| crystal | space group | case | method | remark | result | lab value |
|---|---|---|---|---|---|---|
| monoclinic Nd$_5$CSe$_4$ | C2/m | - | r²SCAN | 4f moments left out | magnetization M 0.0 μB per atom | - |
| Sm3Fe4Ge13 | P42/mmc | - | r²SCAN | - | formation energy per atom -0.2 eV atom⁻¹ | - |
| monoclinic Hf$_5$Sc$_{25}$CsSe$_{32}$S$_{16}$ | P2/m | - | r2SCAN+rVV10 | - | theoretical smallest direct band-gap energy E$_g$,dir 0.96 eV | - |
| monoclinic Ca$_8$Ni$_{15}$AlO$_{40}$ | Pm | - | r2SCAN+U | - | mean atomic volume 13 Å^3/atom | - |
| Cu4In3Si4BS16 | P-4 | - | r²SCAN | - | formation energy per atom -0.6 eV atom⁻¹ | - |
| orthorhombic TiZrPb$_4$O$_{12}$ | Cmmm | - | r2SCAN+rVV10 | - | shear modulus 69 GPa; Young's modulus E 183 GPa | - |
| tetragonal Ba$_4$KGeSe$_4$ | P$\bar{4}$2m | - | HSE | - | theoretical smallest direct band-gap energy E$_g$,dir 1.59 eV; theoretical E$_g$ (with SOC) 0.60 eV | - |
| tetragonal AuTi | P4/mmm | - | r²SCAN | - | mean atomic volume 17 Å^3/atom | AuTi (Pm-3m): volume = 17.23 Å³/atom (diffraction) |
| monoclinic Co$_2$LiO$_4$ | P2/m | - | r²SCAN | - | mass per unit volume 4.89 g/cm³; cohesive energy per atom 4.68 eV atom⁻¹; Fermi-level density of states 0.053 per eV per atom | - |
| hexagonal PtMg$_2$Ca$_2$As$_3$ | P6$_3$/mmc | neutral Ca monovacancy (V$_{\mathrm{Ca}}$), Ca-rich | r²SCAN | - | formation enthalpy 4.8 eV | - |
| trigonal Ga$_6$Se$_7$ | P3m1 | - | r2SCAN+rVV10 | - | mean atomic volume 24 Å^3/atom | - |
| rhombohedral AlZn$_2$MgN$_3$ | R3m | - | r²SCAN | - | theoretical smallest direct band-gap energy E$_g$,dir 0.93 eV | - |
| trigonal RbSiF$_5$ | P$\bar{3}$m1 | - | r2SCAN+rVV10 | - | formation energy per atom -3.4 eV atom⁻¹ | - |
| hexagonal InIrRuHf | P6$_3$mc | - | r²SCAN | - | formation energy per atom -0.4 eV atom⁻¹ | - |
| tetragonal Bi$_8$W$_{52}$Zr$_8$K$_4$Cs | P4/mmm | - | r2SCAN+rVV10, for its lowest face | - | γ$_s$ 0.11 J/m2; Φ 2.13 eV | - |
| dry ice (carbon dioxide) | - | - | r2SCAN+rVV10 | - | theoretical E$_{gap}$ 7.5 eV | - |
| tetragonal FeMn$_2$CdTe$_4$ | I$\bar{4}$2m | - | r2SCAN+rVV10 | the magnetic order is undecided | magnetization M 0.0 μB per atom | - |
| Zr2WOs3 | R-3m | (0001) surface | r²SCAN | - | surface energy 2.9 J/m2 | - |
| rocksalt tungsten monocarbide | - | - | r²SCAN | - | formation energy per atom 0.3 eV atom⁻¹ | WC (P-6m2): formation enthalpy = -40.16 kJ/mol (powder, 298.15 K, combustion calorimetry) |
| monoclinic ordered Ga$_{0.2}$Al$_{0.8}$N | P2$_1$ | - | r2SCAN+rVV10 | - | magnetization M 0.0 μB per atom | - |
| trigonal Ni$_6$WSb | P$\bar{3}$m1 | (0001)-oriented surface, slab: large | r²SCAN | - | E$_{ads}$(H) from r2SCAN -0.46 eV; E$_{ads}$(Cl) from r2SCAN -1.00 eV; E$_{ads}$(H) − E$_{ads}$(Cl) (r2SCAN) 0.54 eV | - |
| YPt4Au4 | I4/mmm | - | r²SCAN | - | formation energy per atom -0.4 eV atom⁻¹ | - |
| TlBaSnTaO6 | F-43m | - | HSE | - | theoretical smallest direct band-gap energy E$_g$,dir 3.28 eV; theoretical E$_g$ (with SOC) 3.25 eV; mass per unit volume 9.00 g/cm³; energy relative to the most stable decomposition products 54 meV per atom | - |
| monoclinic GaZnCuSrS$_4$ | Cc | - | r²SCAN | - | magnetization M 0.0 μB per atom | - |